DFT results

HSE gives Co₁₀Ge₃O₁₆ (R3̄m) a volume per atom of 10.2 Å3/atom. In the lab, it shows a volume of 10.18 Å³/atom (295 K, diffraction).

r²SCAN predicts that the (110) ZrCoGa₂ surface (I4mm) has a surface formation energy of 1.71 J m⁻².

r2SCAN+rVV10 predicts that the (111) surface of Co2Ir (Cm) has a surface formation energy of 2.71 J m⁻².

r2SCAN+rVV10 gives Ba₂MgGe₂O₇ (P4̄2₁m) a formation energy from the elements of -2.64 eV/atom.

r2SCAN+rVV10 gives MgZr₂ (R3̄m) a magnetic moment of 0.00 Bohr magnetons per atom.

the study of adsorption in the RPA (on RPBE's orbitals and r2SCAN's structures) gives the (010) AgGeSiP₃ surface (Cc) (sites: 1) a CO adsorption energy (RPA) of -0.08 eV.

r²SCAN gives AlO (Pnnm) a depth of the hole polaron level of 1.10 eV and a self-trapping energy for holes of 0.01 eV.

r2SCAN with spin-orbit coupling predicts that LiSrSb (Pnma) (temperature: 300, doping: 20) has a conductivity effective mass at an electron concentration of 10²⁰ cm⁻³ and 300 K of 0.47 m₀, a maximum n-type power factor at 300 K (τ = 10 fs) of 9.6 μW/(cm K²), a doping-optimised n-type power factor along the most favourable axis at 300 K for a 10 fs scattering time of 12.9 μW/(cm K²), a conductivity effective mass at a hole concentration of 10²⁰ cm⁻³ and 300 K of 0.44 m₀, a p-type power factor maximised over carrier concentration at 300 K for a 10 fs scattering time of 3.0 μW/(cm K²) and a doping-optimized p-type power factor along the most favorable axis at 300 K for a 10 fs scattering time of 3.7 μW/(cm K²).

r2SCANh gives Sn₂TaNb(PO₄)₆ (R3) a volume per atom of 14.0 Å3/atom.

G0W0 with spin-orbit coupling predicts that M'-YTaO₄ (P2/c) has a calculated VBM–CBM gap of 6.28 eV. Experiment gives it an optical gap of 5.1 eV (at an unstated temperature, from absorption and luminescence, on a powder).

r2SCAN+rVV10 predicts that layered LiRhO₂ (R3̄m) has a magnetic moment of 0.00 Bohr magnetons per atom.

HSE gives Tl₂Sn₂S₃ (C2/c) a calculated smallest valence-to-conduction band separation at the same k-point of 1.37 eV and a calculated Eg (with SOC) of 1.01 eV.

r2SCAN+rVV10 gives BaB₂S₄ (Cc) a shear modulus of 20 GPa and a modulus of elasticity of 50 GPa.

r²SCAN gives Mg3ZnSe4 (I-42m) a mass per unit volume of 3.71 g/cm³, an energy above the lowest-energy combination of other phases of 14 meV/atom and a cohesive energy of 3.39 eV/atom.

r²SCAN gives the (01-2) surface of Hf14ZrMoO32 (P1) a surface formation energy of 1.53 J m⁻².

r2SCAN+rVV10 predicts that Y₂IrGa₃ (Cm) has a shear modulus of 48 GPa and a modulus of elasticity of 123 GPa.

r2SCAN with the RPA's correction gives the neutral V_Pt defect in LiPt₇ (Fm3̄m) a formation energy of a neutral Pt vacancy including the random phase approximation correction of 1.34 eV.

HSE predicts that Ca₃Ga₄O₉ (P1̄) (carriers: electrons) has a smallest HSE06 direct gap between the first and second conduction bands near the band edge (up to 5 eV) of 2.04 eV.

HSE predicts that PbCu2O2 (C2/c) has a calculated VBM–CBM gap of 1.83 eV. In experiments on it, the band gap is 1.7 eV (powder, optical measurement).

r²SCAN predicts that the (112) HfTiIr surface (Imma) has a surface formation energy of 2.46 J m⁻².

r²SCAN predicts that δ-Ni₂Al₃ has a magnetic moment of 0.00 Bohr magnetons per atom.

the study of a defect (r2SCAN, against HSE06's band edges) predicts that vanadium incorporated on the titanium sublattice in PX-phase PbTiO₃ has a defect formation energy at mid-gap under the most favorable growth conditions of -0.06 eV.

r2SCAN+rVV10 predicts that CaSb₂Te₄ (R3̄m) has a calculated VBM–CBM gap of 0.67 eV.

r²SCAN predicts that Zr5Zn39 (C2/m) has a shear modulus of 58 GPa and a modulus of elasticity of 146 GPa.